First-principles data

We ran DFT-r2SCAN on Sc2InGa3N6 [P-3m1] (on the lattice of Sc2InAl3N6) and found that its calculated Eg^dir is 2.157 eV.
When V5Ru [Cmmm] (+1.5% biaxial strain in (100), no Poisson relaxation) is calculated with DFT-PBEsol, the lowest optical phonon frequency at Γ (imaginary shown as negative) is 204.2 1/cm.
When BaZrAs2O8 [P-3m1] is calculated with PBEsol0, the calculated band gap is 6.38 eV.
As measured, Nb2O5 (C2/c) has a volume of 11.91 Å³/atom (diffraction). When niobia [Fdd2] is calculated with DFT-PBEsol (remark: doubtful), the volume per atom is 24.1 Å3/atom.
When Cd3ZnS3Te [P3m1] is calculated with DFT-HSE06, the calculated band gap is 0.64 eV.
When Zr8AgAuIn2 [C2/m] (+3% biaxial strain in the (001) plane) is calculated with DFT-HSE06, the volume per atom is 21.9 Å3/atom.
We ran DFT-PBEsol on Mg2AgZn2Hg [C2/m] ((001) biaxial strain, ε = +0.75%) and found that its volume per atom is 18.1 Å3/atom.
When WMoPtAl9 [P312] is calculated with DFT (LDA), the density of states within about 0.4 eV of the Fermi energy is 0.383 states/eV per atom.
When Zr2Ir3Cd2 [R-3m] ([1-100] axis strained uniaxially by +2.4%) is calculated with r2SCAN+SOC, the density of states within about 0.2 eV of the Fermi energy is 0.466 states/eV per atom.
We ran SG4 on LaHf2Ga2 [I4/mmm] and found that its enthalpy of formation is -0.39 eV atom⁻¹.
We ran DFT-PBEsol on Na2AlGaS4 [I-42m] and found that its εs is 11.7.
When Gd3ScS [Pm-3m] is calculated with MACE-MPA-0 (machine-learned potential), the K0 is 44 GPa.